Computed values

When BN (F-43m) is measured, the static permittivity is 7.1 (cubic, 300 K, IR reflectivity).
Q: What does PBE+D3 give for c-boron nitride?
A: The static dielectric constant κ is 7.

Q: What does G0W0 and the Bethe-Salpeter equation, for the lowest exciton, which may be dark or indirect give for Rb2In2(Te4O10)(TeO3)2 in P-1, #2 (geometry optimized with r2SCAN)?
A: The calculated Eg (optical) is 4.25 eV.

In experiments on RuS2 (Pa-3), a = 5.6 Å (pyrite, 298 K, X-ray diffraction).
Task: estimate the LAK result for pyrite-type RuS2 in Pa-3.
Answer: a 5.731 angstrom

Q: What does DFT-PBE give for Tl2SnS3 in C2/m, #12?
A: The formation energy per atom is -0.4 eV per atom.

In the lab, BiMnO3 (C2/c) shows a saturation moment per atom of 0.72 μB (monoclinic distorted perovskite, ceramic, 5 K, magnetometry).
Q: What does DFT (LDA) give for BiMnO3 in C2/c (remark: in its own antiferromagnetic order)?
A: The magnetic moment per atom is 0.0 μ_B/atom.

Q: What does HSE06+D3 give for ZrSnS3 in Pnma, #62 (remark: the highest polar mode's)?
A: The ωTO(Γ) is 356 cm^-1.

When MnPS3 (C2/m) is measured, a = 6.077, b = 10.524, c = 6.796 Å (on the paper's own axes).
Q: What does DFT-HSE06 give for MnPS3 (manganese thiophosphate) in C2/m, #12?
A: The a is 6.086 angstrom, the length of lattice vector b is 10.542 angstrom, the unit-cell edge length c is 7.594 angstrom and the beta is 105.36 deg.

Measurements on VN (Fm-3m) find a volume of 8.79 Å³/atom (diffraction).
Task: estimate the DFT-r2SCAN result for rock-salt vanadium(III) nitride.
Answer: atomic volume 9 Å³/atom

Measurements on CrOCl (Pmmn) find a = 3.179 Å (on the paper's own axes).
Task: estimate the r²SCAN+U+rVV10 result for CrOCl in Pmmn.
Answer: a 3.190 angstrom, length of lattice vector b 3.858 angstrom and unit-cell edge length c 7.706 angstrom

As measured, MgO (Fm-3m) has an electronic permittivity of 3 (square of refractive index).
Task: estimate the r²SCAN with independent particles and r²SCAN's gap result for B1 magnesium monoxide (geometry optimized with r2SCAN).
Answer: optical dielectric constant 2.96

Task: estimate the AM05 result for blythite (Mn5Si3O12).
Answer: m_spin(Mn) 4.23 Bohr magnetons

Task: estimate the HSEsol result for zinc-blende boron antimonide.
Answer: atomic volume 18 Å³/atom

In the lab, VIr (Cmmm) shows a volume of 13.67 Å³/atom (diffraction).
Q: What does DFT (LDA) give for α-VIr in Cmmm?
A: The atomic volume is 13 Å³/atom.

In the lab, LiV3O8 (P21/m) shows a volume of 11.48 Å³/atom (diffraction).
Q: What does optB88-vdW give for LiV3O8 in P21/m?
A: The atomic volume is 11 Å³/atom.

Task: estimate the DFT-r2SCAN result for L21 Ru2MnGa.
Answer: crystal cohesive energy 5.00 eV per atom

Experiment gives Rh2S3 (Pbcn) a volume of 15.54 Å³/atom (diffraction).
Q: What does B3LYP give for bowieite (dirhodium trisulfide)?
A: The atomic volume is 16 Å³/atom.